Formula	Symmetry	System	Theory	Remark	Result	experimental value
GeHfSe8SiZr	I-4, no. 82	SL with (m, n) = (1, 1)	vdW-DF-C09	-	density of states within about 0.4 eV of the Fermi level 0.262 states/eV per atom	-
MgS2Se2Sr3	P4mm, no. 99	SL with (m, n) = (4, 4)	GLLB-SC	-	electron effective mass 0.46 electron masses	-
yttrium hafnium nitride YHf2N3	P-3m1, no. 164	-	AM05	doubtful: it includes the strain energy of another functional's geometry	formation energy -2.1 eV per atom	-
A-type yttrium oxide	P-3m1, no. 164	-	SevenNet-0 (machine-learned potential)	-	formation energy -3.5 eV per atom	Y2O3 (α, Ia-3): formation enthalpy = -1905.4 kJ/mol (298 K)
LiPdAu	P-4m2	2 + 2 superlattice	DFT-r2SCAN	-	density of states within about 0.4 eV of the Fermi level 0.386 states/eV per atom	-
intermetallic KNaCd2Bi2	P-3m1, no. 164	-	WC	-	density of states within about 0.4 eV of the Fermi level 0.127 states/eV per atom	-
Ti6AlSn	P-6m2	1 + 1 superlattice	DFT-PBEsol	-	formation energy -0.3 eV per atom	-
strontium magnesium tin germanide SrMg2SnGe	P4/mmm, no. 123	SL with (m, n) = (2, 2)	DFT-PBEsol	-	volume 25 Å³ per atom	-
AgAl2LaPdPt	P2/c, no. 13	SL with (m, n) = (2, 2)	SevenNet-l3i5 (machine-learned potential)	-	formation energy -0.8 eV per atom	-
delafossite CuScO2	R-3m	-	HSE06+BSE	-	binding energy of the lowest direct exciton 0.309 eV; energy of the lowest bright exciton 3.324 eV; onset of strong absorption (10 per μm) 3.151 eV; reflectance at 589 nm 17.98 %; refractive index at 589 nm 2.473	exciton binding = 0.38 eV (the top of a reported range from 0.3 eV)
Ca2Mg4S3Se3	P2/c, no. 13	SL with (m, n) = (2, 2)	PET-OMat-S+D3(BJ) (machine-learned potential)	-	shear modulus (Hill average) 45.79 GPa; Young's modulus (Hill average) 111.9 GPa; Poisson's ratio (Hill average) 0.222; longitudinal speed of sound in a polycrystal 6.052 km/s; transverse speed of sound in a polycrystal 3.619 km/s; elastic Debye temperature 437.8 K	-
intermetallic AlAg	P-6m2, no. 187	SL with (m, n) = (3, 3)	PET-MAD-S 1.6 (machine-learned potential)	-	bulk modulus 90 GPa	-